Calculated properties

1. NaMgH$_3$ (sodium magnesium hydride) [Pm$\bar{3}$m, cubic]: r2SCAN meta-GGA heat of formation -0.28 eV atom⁻¹ [measured: NaMgH3 (Pnma): formation enthalpy -145 kJ/mol (from hydrogen's equilibrium pressures)]